DFT results

Mg3Hg4Se2Te5 (R3m), -0.8% uniaxial strain along [0001] by HSE -> a-axis lattice constant 4.533 angstrom, lattice parameter c 76.46 angstrom, crystal density 6.118 g/cm^3, ⟨d_NN⟩ 2.733 angstrom, smallest first-neighbour distance of tellurium 2.774 angstrom, maximum first-shell Te–neighbour separation r_max 2.838 angstrom
monoclinic PtSnTe6Ti (Cm), biaxially strained by -3.6% in the (010) plane by r2SCAN+rVV10 -> a-axis lattice constant 14.55 angstrom, b 4.070 angstrom, lattice parameter c 8.764 angstrom, crystal density 7.513 g/cm^3, ⟨d_NN⟩ 2.735 angstrom, smallest first-neighbour distance of tin 2.852 angstrom
rhombohedral O3SiZn (R32), biaxially strained by -1.5% in the (0001) plane by GGA-PBEsol -> a-axis lattice constant 4.843 angstrom, lattice parameter c 12.88 angstrom, crystal density 5.386 g/cm^3, ⟨d_NN⟩ 1.827 angstrom, smallest first-neighbour distance of oxygen 1.778 angstrom, maximum first-shell O–neighbour separation r_max 1.929 angstrom [expt.: unstrained O3SiZn (ilmenite, R-3): density = 5.253 g/cm³ (X-ray density, powder X-ray diffraction)]
LiNbO3-type O3PbZn by HSE -> a-axis lattice constant 5.411 angstrom, lattice parameter c 14.38 angstrom, crystal density 8.762 g/cm^3, ⟨d_NN⟩ 2.045 angstrom [expt.: a = 5.416, c = 14.332 Å (powder, synchrotron X-ray diffraction)]